Crystal	Symmetry	System	experiment	Theory	Remark	Result
TiSSe	P3m1	Cl substituting for Se, 1 in 9	-	PBE+D3(BJ)	-	substitution energy -0.92 eV
In2AlPAs2 (010)	Imm2	thickness t = 18.7 Å	-	HSE06@PBE	-	calculated band gap 1.53 eV
CoCuSn2	P-3m1	-	-	PET-OMat-S (machine-learned potential)	-	energy of formation -0.03 eV per atom
ordered Ga2Se0.5STe1.5	Cm	-	-	PBE+D3	doubtful: it includes the strain energy of another functional's geometry	energy of formation -0.33 eV per atom
CsBr	I4/mmm	neutral H_i, biaxially strained by -1.5% in the (001) plane, supercell of 32 atoms, bromine-rich	-	PBEsol	doubtful: it includes the strain energy of another functional's geometry	defect formation energy 2.17 eV
ordered Ba0.5Ca0.5TiO3	Amm2	neutral Va_O (3-fold site), supercell size: 30 atoms	-	SCAN	doubtful: the moment doesn't fit the electron count, so bands are partly filled on this k-mesh	calculated widest gap near the Fermi level 1.800 eV; calculated gap between filled and empty levels 0.000 eV
pyrite-type RuTe2 (001)	-	thickness t = 6.4 Å	-	PBEsol	-	ionization potential 4.81 eV
AlGa2N3 (10-10)	P-3m1	thickness t = 7.7 Å	AlGa2N3 (alloy, P63mc): band gap 4.09 eV (film, photoluminescence peak)	PBEsol	-	calculated band gap 0.00 eV
Rh2CoNiTiAl3	Amm2	-	-	PBEsol	-	density of states within about 0.4 eV of the Fermi level 0.605 states/eV per atom
ordered Ge2.5Si0.5N4	I-4	neutral Va_Ge (site 1 of 2), vs. pure elements, 28 atoms/cell	-	LDA	doubtful: it includes the strain energy of another functional's geometry	defect formation energy 8.74 eV
zinc-blende GaSb (110)	-	thickness t = 17.1 Å	-	MACE-MPA-0 (machine-learned potential)	-	surface energy 0.43 J/m²
Mn5Si3-type Y5Si3	-	Ge_Si, 1 out of 12	-	PBEsol	-	density of states within about 0.4 eV of the Fermi level 0.674 states/eV per atom
TiVP2S6	C2	-	-	PBE+D3(BJ)	doubtful	mean spacing of the layers 6.203 Å
monoclinic GaAlO3 (001)	-	thickness t = 11.0 Å	-	SevenNet-l3i5 (machine-learned potential)	-	surface energy 1.87 J/m²
LiVOS (11-20)	R3m	thickness t = 8.9 Å	-	PBEsol	doubtful: the cells may differ in a second way, such as a distortion that only some of them made, so their differences needn't come from the stated change	calculated band gap 0.50 eV
ordered In0.5Al0.5As0.5Sb0.5	R3m	neutral H_i, supercell size: 28 atoms	-	r2SCAN	-	density of states within about 0.4 eV of the Fermi level 0.354 states/eV per atom